Task: estimate the PET-MAD-S 1.6 (machine-learned potential) result for ThCu2Si2 in I4/mmm.
Answer: volume per atom 16 Å³ per atom

Q: What does DFT (PBEsol) give for the (100) face of gallium aluminum nitride GaAl$_{3}$N$_{4}$ in No. 31 (film thickness 6.3 Å)?
A: The calculated direct gap E$_{g}$,dir is 2.528 eV.
As measured, Al0.75Ga0.25N (alloy, wurtzite, P63mc) has a band gap of 5.25 eV (film, 300 K, deep-UV photoluminescence).